Simulation summary

monoclinic bismuth manganese oxide BiMnO<sub>3</sub> (space group #15); vdW-DF3-opt2; spin moment per Mn atom: 3.42 Bohr magnetons; vs measured: BiMnO3 (monoclinic perovskite, C2): ordered moment = 3.2 μB (for Mn, 20 K, neutron powder diffraction)
hexagonal holmium manganese oxide HoMnO<sub>3</sub> (space group #185); rVV10 (remark: 4f moments left out); spin moment per Mn atom: 3.03 Bohr magnetons; vs measured: ordered moment = 3.5 μB (hexagonal, for Mn, 4.2 K)
trigonal strontium manganese arsenide SrMn<sub>2</sub>As<sub>2</sub> (space group #164); DFT (r2SCAN); spin moment per Mn atom: 4.07 Bohr magnetons; vs measured: ordered moment = 3.6 μB (trigonal CaAl2Si2-type, for Mn, neutron diffraction)
MnPd (space group Pm-3m); r2SCANh; spin moment per Mn atom: 4.31 Bohr magnetons; vs measured: MnPd (P4/mmm): ordered moment = 4.4 μB (for Mn, neutron diffraction)
orthorhombic bismuth manganese oxide BiMn<sub>2</sub>O<sub>5</sub> (space group #55); r2SCAN+rVV10; spin moment per Mn atom: 3.16 Bohr magnetons
tetragonal barium manganese antimonide BaMn<sub>2</sub>Sb<sub>2</sub> (space group #139); r2SCAN0; spin moment per Mn atom: 4.51 Bohr magnetons; vs measured: ordered moment = 3.83 μB (tetragonal ThCr2Si2-type, single crystal, for Mn, 6 K, single-crystal neutron diffraction)
MnI2 (space group P-3m1); MS2; spin moment per Mn atom: 4.50 Bohr magnetons; vs measured: ordered moment = 4.6 μB (trigonal, for Mn, 1.3 K)
tetragonal manganese tantalum oxide Mn<sub>3</sub>Ta<sub>2</sub>O<sub>8</sub> (space group #88); vdW-DF-cx; spin moment per Mn atom: 4.06 Bohr magnetons
L12 Mn<sub>3</sub>Ir (space group #221); r2SCAN0; spin moment per Mn atom: 4.41 Bohr magnetons; vs measured: ordered moment = 2.6 μB (L12 (AuCu3 type), for Mn)
spinel MnCr2S4 (space group Fd-3m); DFT (r2SCAN); spin moment per Mn atom: 4.14 Bohr magnetons; spin moment per Cr atom: 2.79 Bohr magnetons; vs measured: ordered moment = 4.7 μB (for Mn, at 4.2 K, by neutron diffraction), ordered moment = 3 μB (powder, for Cr, 4.2 K, neutron diffraction)
α-MnSO<sub>4</sub>; DFT (r2SCAN); spin moment per Mn atom: 4.21 Bohr magnetons; vs measured: ordered moment = 4.8 μB (orthorhombic, for Mn, 4.2 K)
orthorhombic barium manganese fluoride BaMnF<sub>4</sub> (space group #36); SCAN; spin moment per Mn atom: 4.16 Bohr magnetons; vs measured: ordered moment = 4.8 μB (for Mn, neutron diffraction)
hexagonal cesium manganese bromide CsMnBr<sub>3</sub> (space group #194); r2SCAN+U+rVV10; spin moment per Mn atom: 4.54 Bohr magnetons; vs measured: ordered moment = 3.3 μB (for Mn, extrapolated to 0 K, by neutron scattering)
tetragonal Mn<sub>2</sub>B (space group #140); PBE0; spin moment per Mn atom: 3.55 Bohr magnetons; spin moment per B atom: 0.41 Bohr magnetons
calcite-type MnCO₃; RPBE; spin moment per Mn atom: 4.27 Bohr magnetons; vs measured: ordered moment = 5 μB (calcite, for Mn)
Heusler Ru<sub>2</sub>MnGa; DFT (PBE); spin moment per Mn atom: 2.55 Bohr magnetons
α-MnAs (space group P63/mmc); DFT-LDA; spin moment per Mn atom: 1.73 Bohr magnetons; spin moment per As atom: 0.00 Bohr magnetons; vs measured: ordered moment = 3.3 μB (for Mn, at 4 K, by neutron diffraction), ordered moment = 0.23 μB (NiAs type, for As, magnitude only, polarized neutron diffraction)
Mn3Sn (space group P63/mmc); r2SCAN0; spin moment per Mn atom: 4.52 Bohr magnetons; vs measured: ordered moment = 3 μB (hexagonal, AB-stacked breathing kagome, for Mn, neutron diffraction)
monoclinic MnSiO<sub>3</sub> (space group #14); PBE+U; spin moment per Mn atom: 4.25 Bohr magnetons
β-MnS (space group F-43m); vdW-DF-cx; spin moment per Mn atom: 3.75 Bohr magnetons; vs measured: ordered moment = 5 μB (β, for Mn, 4.7 K)
cubic perovskite TlMnCl<sub>3</sub>; r2SCAN+D3 (remark: D3 may have made this false); spin moment per Mn atom: 4.38 Bohr magnetons; vs measured: TlMnCl3 (phase not stated): ordered moment = 4.7 μB (for Mn, 77 K)
Mn3Si (space group Fm-3m); revPBE; spin moment per Mn atom: 2.56 Bohr magnetons; vs measured: ordered moment = 1.7 μB (DO3, for Mn, B site, neutron diffraction)
Heusler Rh2MnGe (space group Fm-3m); DFT (PBE); spin moment per Mn atom: 3.56 Bohr magnetons
tetragonal Na<sub>2</sub>MnGe<sub>2</sub>Se<sub>6</sub> (space group #140); MS2; spin moment per Mn atom: 4.26 Bohr magnetons
C14 ScMn<sub>2</sub> (space group #194); r2SCAN+D4; spin moment per Mn atom: 3.33 Bohr magnetons
half-Heusler MnNiSb; r2SCAN+D3; spin moment per Mn atom: 3.85 Bohr magnetons; spin moment per Ni atom: 0.19 Bohr magnetons; vs measured: ordered moment = 3.79 μB (for Mn, at 15 K, by polarised neutron scattering), ordered moment = 0.19 μB (for Ni, 15 K, polarized neutron scattering)
orthorhombic Mn<sub>2</sub>SiO<sub>4</sub> (space group #62); HSEsol; spin moment per Mn atom: 4.23 Bohr magnetons; vs measured: ordered moment = 2.56 μB (tephroite, single crystal, for Mn, 20 K, M1 site, antiferromagnetic component, in applied magnetic field, polarized neutron diffraction)
Heusler Pd<sub>2</sub>MnSn; optB86b-vdW; spin moment per Mn atom: 3.90 Bohr magnetons; vs measured: ordered moment = 4.2 μB (for Mn)
2-MnP<sub>4</sub> (space group #2); vdW-DF2; spin moment per Mn atom: 0.00 Bohr magnetons
orthorhombic sodium manganese fluoride NaMnF<sub>3</sub> (space group #62); optB88-vdW; spin moment per Mn atom: 4.14 Bohr magnetons
tetragonal lead manganese oxide Pb<sub>2</sub>MnO<sub>4</sub> (space group #114); DFT (PBE); spin moment per Mn atom: 2.35 Bohr magnetons
rutile MnF<sub>2</sub> (space group #136); r2SCAN0; spin moment per Mn atom: 4.28 Bohr magnetons; vs measured: ordered moment = 5 μB (rutile, for Mn)